| Crystal | Symmetry | System | Functional | Result | measured |
|---|---|---|---|---|---|
| platinum diselenide (PtSe2) | - | two-dimensional crystal, under an in-plane biaxial strain of +1.2% | PBEsol | electron affinity 4.39 eV | - |
| RbH8InN4 | P4/n | - | SevenNet-l3i5+D3(BJ) (machine-learned potential) | formation energy -0.34 eV/atom | - |
| NaLaCu10 | P6/mmm | - | PET-OMat-S (machine-learned potential) | formation energy -0.05 eV/atom | - |
| fluorite-type bismuth dioxide | - | - | PBEsol | volume 13.4 Å³/atom | BiO2 (P21/m): volume = 23.80 Å³/atom (298 K, diffraction) |
| La2Zr2O7 | Fd-3m | - | HSE06 | calculated smallest direct gap 5.561 eV | - |
| Ga5P3As2 | I-4m2 | - | PBE | calculated smallest direct gap 0.930 eV | GaP0.6As0.4 (alloy, F-43m): smallest direct gap = 2.16 eV (polycrystal, 1e+17 carriers per cm³, 300 K, electroreflectance) |
| LaBMnO5 | P3_1 | - | r2SCAN | calculated gap between filled and empty bands at the mesh's k-points, which can be wider than the band gap (0 if under 0.1 eV) 0.83 eV | - |
| spinel cadmium aluminate | - | +1.6% strain along [001], no Poisson relaxation | HSE06@PBE | calculated smallest direct gap 4.303 eV | - |